Simulation summary

crystal; space group; system; method; remark; result; experimental value
NdInO3; P63cm; -; DD-r²SCANH; 4f levels left out; calculated electronic band gap 4.52 eV; NdInO3 (Pnma): optical gap 4.13 eV (powder, diffuse reflectance)
MnHg2In4Sn2; P2/m; wavelength: 633, thickness: 10; r²SCAN; -; "b* 2; C* 2; flat-surface solar absorptance 23 %; visible light transmission (VLT) at 10 nm film thickness 18 %; bandwidth of hyperbolic dispersion 0.00 eV; absolute reflectance anisotropy between polarizations at 633 nm 4 points"; -
NiAlGe; F-43m; -; r²SCAN; -; average volume per atom 14.6 Å³/atom; -
Zr4Ti4Re; R3; -; r²SCAN; -; formation energy -0.05 eV atom⁻¹; -
Rb2TiIr2WO12 (11-2); Cm; -; r²SCAN; perhaps lowered by a distortion; surface formation energy 0.79 J m⁻²; -
VO2; I4/m; -; r²SCAN; -; "ρ_calc 3.86 g/cm^3; decomposition energy (negative if stable) 72 meV per atom; cohesive energy E_c 6.02 eV atom⁻¹; D(E_F) 0.32 per eV per atom"; "VO2 (P21/c): density 4.65 g/cm³; VO2 (P21/c): cohesive energy 5.96 eV per atom (heats of formation)"
Sr2Si(CN2)4; I-42m; -; r²SCANh; -; static dielectric constant κ 9.3; -
(NO)(PF6); I213; -; r²SCAN+rVV10; -; "shear elastic modulus 12 GPa; modulus of elasticity 31 GPa"; -
Ti3TaS6; R-3; -; r²SCAN; -; "ρ_calc 4.84 g/cm^3; decomposition energy (negative if stable) 67 meV per atom; cohesive energy E_c 5.47 eV atom⁻¹; D(E_F) 0.53 per eV per atom"; -
B2O3 (10-1); Cc; -; r²SCAN; -; surface formation energy 0.61 J m⁻²; B2O3 (phase not stated): mean surface energy 0.096 J/m² (solid)
MgIn2; P4/nmm; -; r²SCAN+rVV10; -; net magnetic moment μ 0.00 μ_B/atom; -
Li11Nb12O36; P1; -; time-dependent r²SCAN; -; energy of the dominant peak in the electron energy-loss spectrum from time-dependent DFT 25.0 eV; -
DyGa2Sn14; F-43m; -; r²SCAN; 4f moments left out; net magnetic moment μ 0.00 μ_B/atom; -
V3Co2PN; P3m1; -; r²SCAN; the magnetic order is undecided; "maximum magnetic moment on an individual atom 2.09 μB; spontaneous magnetization 0.55 T; magnitude of the spin polarisation of the Fermi-level density of states 14 %; min(E_non-FM) − E_FM 0.0 meV per magnetic atom"; -
CaPt3O6 (011); Immm; -; r²SCAN; -; E_vac − E_F 6.36 eV; -
VSbO4; I41/amd; -; r²SCAN+rVV10; -; calculated electronic band gap 1.57 eV; -